First-principles data

Crystal; Space group; Case; experiment; Method; Average volume per atom [Å^3/atom]
Hg3SSeTe; P3m1; under biaxial strain of -0.8% in the (0001) plane; -; PET-OMat-S (machine-learned potential); 31.2
Al4ZrC4; P-3m1; -; -; PET-OMat-S (machine-learned potential); 11.9
BaSrZrSnO6; I-4; -; -; PBE; 14.4
BaSrTi2O6; P4/mmm; +1.2% biaxial strain in the (100) plane; -; CHGNet 0.3.0 (machine-learned potential); 12.9
SnGe2C; P3m1; -; -; r²SCAN+rVV10; 19.1
PdNiGeSi; P4mm; under biaxial strain of +1.6% in the (100) plane; -; PBEsol; 13.5
Ru2PtNi; P-6m2; -; -; LDA; 12.9
L12 Pt3Ni; Pm-3m; under biaxial strain of +1% in the (001) plane; -; SevenNet-l3i5 (machine-learned potential); 14.7
ordered W0.5Mo0.5Se2; P-6m2; under biaxial strain of +1.5% in the (0001) plane; -; PBE+D3(BJ); 20.2
cubic niobium monocarbide; -; -; volume = 11.16 Å³/atom (diffraction); AM05; 11.1
SiC; Cm; -; SiC (24-layer polytype, R3m): volume = 10.37 Å³/atom (diffraction); PBEsol; 10.4
Mg2Cu; P6_222; uniaxial [1-100] strain of +1%; unstrained Mg2Cu (Fddd): volume = 18.22 Å³/atom (diffraction); r2SCAN; 17.8
WCrSi4; Cmmm; -; -; LDA; 12.5
Bi2MnNiO6; P21/c; -; -; PBE+U; 12.0
ordered Hg0.5Zn0.5Te; R3m; -; -; PBE; 33.1
Fe2Co2Ni; C2/m; under 2.5 GPa pressure; -; PBE; 11.1
ordered W0.5Mo0.5; Cmme; under biaxial strain of +2% in the (010) plane; -; EAM (force field); 16.1
PbSnTe2; R-3m; -; -; r2SCAN; 33.6
ZnBi2SnO6; R3; -; -; PBEsol; 13.4
PbBi2Te4; I-4m2; -; -; PBEsol+SOC; 35.4
HfSiC2; P3m1; -; -; PBEsol; 13.0
magnesium metasilicate; R3c; under biaxial strain of -2.4% in the (0001) plane; unstrained MgSiO3 (Pbca): volume = 10.42 Å³/atom (diffraction); MACE-MPA-0 (machine-learned potential); 8.4
zinc germanium nitride; Pmn2_1; -; ZnGeN2 (Pna21): volume = 11.40 Å³/atom (diffraction); PET-OMat-S (machine-learned potential); 12.0
CdZn3Te4; Cm; -; -; Stillinger-Weber (force field); 29.7